compound	space group	case	theory	computed E_gap [eV]	experiment
LiGaO2	P4/mmm	(110) surface, 4.2 Å film	HSE06@PBE	2.78	bulk LiGaO2 (Pna21): band gap = 5.2 eV
tetragonal C2Ca	-	(110) slab, 13.5 Å slab	HSE06@PBE	2.76	-
1T-HfSe2	-	-	LDA	0.17	band gap = 1.1 eV
B2 CoAl	Pm-3m	(110) surface, 10.0 Å film	LDA	0.00	bulk CoAl (Pm-3m): band gap = 0 eV (metallic, no gap)
ordered Sn0.5Si0.5O2	C2221, no. 20	-	HSE06	4.81	-
AgAu	R-3m, no. 166	(11-20) slab, 5.8 Å slab	revPBE	0.00	-
Al3As2Sb	P3m1, no. 156	(11-20) slab, 6.2 Å slab	HSE06@PBE	0.66	-
ClNZn2	R3m, no. 160	two-dimensional (2D) nanosheet, 2 ML	HSE06	0.84	bulk ClNZn2 (Pna21): band gap = 3.21 eV